DFT results

formula; space group; system; method; remark; result; expt.
TiTaNbIr9; P4mm; -; LDA; -; density of states within about 0.4 eV of the Fermi level 0.503 states/eV per atom; -
Ga2AlSb3; P3m1; +1% biaxial strain in the (10-10) plane; GGA-PBEsol; -; "energy relative to the unstrained cell 1.951 meV/atom; mean in-plane stress, positive in tension 1.075 GPa"; -
Hf2CN; R-3m; +1.5% uniaxial strain along [0001], other dimensions held; revPBE; -; density of states within about 0.2 eV of the Fermi level 0.227 states/eV per atom; -
Mo2CoS4; C2/m; -; GGA-PBE; -; volume 15.2 Å³ per atom; volume = 15.82 Å³/atom (diffraction)
InGaO3; R-3; +1.6% biaxial strain in the (0001) plane; HSE06@PBE; -; theoretical smallest direct gap 3.276 eV; unstrained InGaO3 (β-Ga2O3 type, C2/m): band gap = 3.3 eV (approximate)
CsPbFBr2; P4/mmm; -; LDA; -; theoretical band gap 1.45 eV; -
Al4PAs3; Amm2; on the lattice of Ga4PAs3; MS2; -; mean electron mass 0.32 electron masses; -
InGaAl2O6; R3; -1.2% biaxial strain in the (10-10) plane; GGA-PBEsol; -; "lattice constant c 13.40 Å; density 5.752 g/cm³; mean distance to the nearest neighbour 1.901 Å; shortest distance from Ga to its first shell of neighbours 1.914 Å; longest distance from Ga to its first shell of neighbours 2.136 Å; strain normal to the (10-10) plane 0.917 %"; -
Cd4HgTe5; R3m; -1.6% biaxial strain in the (0001) plane; Stillinger-Weber (force field); -; "energy relative to the unstrained cell 4.358 meV/atom; mean in-plane stress, positive in tension -1.310 GPa"; -
LiBiHf2O6; C2/m; -; GGA-PBE; -; volume 15.4 Å³ per atom; -
CrOBr; -; atomically thin sheet, +1.5% biaxial strain in its plane; GGA-PBEsol; -; "mean distance to the nearest neighbour 2.147 Å; height between the outermost atoms 5.258 Å; shortest distance from Br to its first shell of neighbours 2.458 Å; longest distance from Br to its first shell of neighbours 2.458 Å"; -
TlInSSe; P4/mmm; -; GGA-PBEsol; -; "density of states within about 0.2 eV of the Fermi level 0.479 states/eV per atom; mean Fermi velocity 7.510 10⁵ m/s"; -
SnPt2TeS2Se3; -; atomically thin sheet; r²SCAN; doubtful; ionization potential 6.08 eV; -
CuGaW2O8; P2; -; GGA-PBE; -; theoretical smallest direct gap 0.651 eV; -
W2S3Se; P3m1; +3% uniaxial strain along [11-20], other dimensions held; GLLB-SC; -; theoretical smallest direct gap 1.475 eV; -
BaSi6N8; Imm2; +1% biaxial strain in the (100) plane; MACE-MPA-0 (machine-learned potential); -; "energy relative to the unstrained cell 2.472 meV/atom; mean in-plane stress, positive in tension 3.204 GPa"; -
SnReS3Se; P3m1; -0.75% biaxial strain in the (0001) plane; PBE+D3(BJ); -; strain normal to the (0001) plane 0.392 %; -
fluorite-type LaH2; Fm-3m; -; rev-vdW-DF2; -; lowest optical phonon at the zone centre (negative if imaginary) 801.3 cm⁻¹; -
Ca3SnI8; P3m1; -; LDA; -; volume 37.4 Å³ per atom; -
MgCd4ZnS6; P3m1; -; PET-MAD-S 1.6 (machine-learned potential); -; "elastic constant C44 15.59 GPa; Poisson's ratio (Hill average) 0.367; longitudinal speed of sound in a polycrystal 4.486 km/s; transverse speed of sound in a polycrystal 2.053 km/s; elastic Debye temperature 239.0 K"; -
K2BaSnO4; C2/m; +3.6% biaxial strain in the (100) plane; GGA-PBEsol; -; "longest distance from Sn to its first shell of neighbours 2.275 Å; strain normal to the (100) plane -1.520 %"; -
Na9Ga4; Cmcm; +2% biaxial strain in the (001) plane; r²SCAN; -; volume 26.8 Å³ per atom; -
SnSi3O8; C2; -; GGA-PBEsol; -; volume 15.6 Å³ per atom; -
CaO; -; -; r²SCAN; -; "lattice constant a 4.809 Å; density 3.349 g/cm³; mean distance to the nearest neighbour 2.405 Å; shortest distance from Ca to its first shell of neighbours 2.405 Å; longest distance from Ca to its first shell of neighbours 2.405 Å"; a = 4.811 Å (cubic), density = 3.32 g/cm³ (lime, cubic)